{"formula": "monoclinic Hf4AuSi4", "sg": "C2/m, monoclinic", "xc": "DFT (r2SCAN)", "V/N [A^3/atom]": 17.0}
{"formula": "orthorhombic NbNiRuIr", "sg": "Pmmm, orthorhombic", "xc": "DFT (r2SCAN)", "V/N [A^3/atom]": 13.8}
{"formula": "C5H12ClNO", "sg": "P21/c", "xc": "r²SCAN+rVV10", "V/N [A^3/atom]": 8.0, "experimental value": "volume = 8.64 Å³/atom (100 K, diffraction)"}
{"formula": "orthorhombic Ir2In3", "sg": "Immm, orthorhombic", "xc": "DFT (r2SCAN)", "V/N [A^3/atom]": 19.1}